DFT results

According to PBEsol, MoC (molybdenum monocarbide) in #11 has a volume of 10.8 Å³/atom. According to r2SCAN, BaZnO2 in R-3m has a volume of 22.3 Å³/atom. Measurements on BaZnO2 (P3121) find a volume of 16.84 Å³/atom (diffraction). At the PET-MAD-S 1.6 (machine-learned potential) level, InGa4P2Sb3 in #160 shows a volume of 26.5 Å³/atom. At the SCAN level, Zr2PdSb3 in #115 (+1.5% (001) biaxial strain) shows a volume of 22.5 Å³/atom.